| compound | symmetry | case | measured | method | remark | highest zone-center phonon frequency [cm⁻¹] |
|---|---|---|---|---|---|---|
| PtPd₂CoSi₄ (platinum palladium cobalt silicide) | Pm, monoclinic | - | - | MACE-MPA-0 (machine-learned potential) | without LO-TO splitting | 374 |
| Sb₂Te₃ | R3̄m, rhombohedral | - | highest zone-centre phonon = 165 cm⁻¹ (rhombohedral, Raman spectroscopy) | PBE+D3(BJ) | without LO-TO splitting | 168 |
| Fe-Pt-Ni compound Fe₆PtNi | P4/mmm, tetragonal | - | - | EAM (force field) | doubtful: it relaxed to a cell whose proportions differ from the given one's by over 8%; without LO-TO splitting | 321 |
| ScLuAl2O6 | R3 | - | - | MACE-MPA-0 (machine-learned potential) | without LO-TO splitting | 673 |
| Ba2ZrTiO6 | P4/mmm | +0.5% biaxial strain in the (100) plane | - | PET-MAD-S 1.6 (machine-learned potential) | without LO-TO splitting | 673 |
| TaO₂ (tantalum oxide) | - | two-dimensional structure | - | PET-OMat-S (machine-learned potential) | without LO-TO splitting | 660 |
| CsAlSTe | Pmm2 | - | - | MACE-MPA-0 (machine-learned potential) | without LO-TO splitting | 340 |
| cubic Laves phase Au₂Pb | - | -1.6% biaxial strain in the (001) plane | - | r2SCAN meta-GGA | doubtful: the k-mesh, or the interpolation on it, may be too coarse; without LO-TO splitting | 180 |
| MoSTe | R3m, rhombohedral | -1.5% biaxial strain in the (0001) plane | - | DFT-LDA | without LO-TO splitting | 427 |
| PbCdI₄ (lead cadmium iodide) | P3m1, trigonal | +3.6% biaxial strain in the (0001) plane | - | DFT-LDA | without LO-TO splitting | 132 |
| SnSSe | - | two-dimensional structure, +4.8% biaxial strain in its plane | - | MACE-MPA-0 (machine-learned potential) | without LO-TO splitting | 260 |
| AlB2-type YB₂ | P6/mmm, hexagonal | -2% uniaxial strain along [11-20] | - | PET-MAD-S 1.6 (machine-learned potential) | without LO-TO splitting | 629 |
| PbCO₃ | R3m, rhombohedral | - | PbCO3 (Pnma): highest zone-centre phonon = 1477 cm⁻¹ (298 K, Raman spectroscopy) | GGA-PBEsol | without LO-TO splitting | 1365 |
| GeSSe | - | two-dimensional structure | - | GGA-PBE | without LO-TO splitting | 357 |
| HfCrN₂ (hafnium chromium nitride) | P4/mmm, tetragonal | - | - | PET-OMat-S (machine-learned potential) | without LO-TO splitting | 517 |
| 2H-SiC | - | - | SiC (3-layer polytype, F-43m): highest zone-centre phonon = 795 cm⁻¹ (Raman) | rSCAN | without LO-TO splitting | 849 |
| PbGeSi₂O₈ | Pm, monoclinic | - | - | PET-OMAD-S+D3(BJ) (machine-learned potential) | without LO-TO splitting | 880 |
| Na₂MoO₄ (sodium molybdenum oxide) | Fd3̄m, cubic | +1.5% biaxial strain in the (111) plane | unstrained Na2MoO4 (cubic spinel, Fd-3m): highest zone-centre phonon = 888 cm⁻¹ (powder, 300 K, Raman spectroscopy) | GGA-PBE | without LO-TO splitting | 864 |
| Mo2SSe2Te | P3m1 | - | - | DFT-LDA | without LO-TO splitting | 426 |
| Al₃BiAs₂O₁₂ | C2, monoclinic | - | - | SevenNet-l3i5 (machine-learned potential) | without LO-TO splitting | 945 |
| baddeleyite-type TaNO | - | - | highest zone-centre phonon = 835 cm⁻¹ (powder, Raman at ambient conditions) | GGA-PBE | without LO-TO splitting | 809 |
| ordered Ge₀.₂₅Si₀.₇₅ | P4̄m2, tetragonal | - | Ge0.25Si0.75 (diamond-type random alloy, Fd-3m): highest zone-centre phonon = 502 cm⁻¹ (film, 300 K, Raman scattering) | GGA-PBEsol | without LO-TO splitting | 486 |
| Ba2SbTaO6 | Fm-3m | - | - | DFT-LDA | without LO-TO splitting | 801 |
| SiGe | P3m1 | +0.75% biaxial strain in the (0001) plane | Si0.5Ge0.5 (diamond-type random alloy, Fd-3m): highest zone-centre phonon = 490 cm⁻¹ (film, 300 K, Raman scattering) | Tersoff (force field) | without LO-TO splitting | 500 |
| CuAu-ordered GaP₀.₅As₀.₅ | - | - | - | SCAN | doubtful: the result may have an error that comes from the set-up or the analysis; without LO-TO splitting | 381 |
| Sb2SeTe2 | - | sheet, +1.5% biaxial strain in its plane | - | GGA-PBEsol | without LO-TO splitting | 179 |
| In2GaAsSb2 | P3m1 | - | - | PET-OMat-S (machine-learned potential) | without LO-TO splitting | 198 |
| L10 PdZn | P4/mmm | -1% uniaxial strain along [100] | - | PW91 | without LO-TO splitting | 181 |
| ZrAgZnC₂ (zirconium silver zinc carbide) | I4̄m2, tetragonal | -1.6% biaxial strain in the (001) plane | - | GGA-PBE | without LO-TO splitting | 614 |
| ordered Ge₀.₁₂₅Si₀.₈₇₅ | Cmm2, orthorhombic | at 3 GPa | - | GGA-PBE | without LO-TO splitting | 535 |
| As₃InS₃Se₃ | R3m, rhombohedral | - | - | PET-OMAD-S+D3(BJ) (machine-learned potential) | without LO-TO splitting | 301 |
| ordered Ge₀.₇₅Si₀.₂₅ | R3m, rhombohedral | -2.4% biaxial strain in the (11-20) plane | - | GGA-PBEsol | without LO-TO splitting | 413 |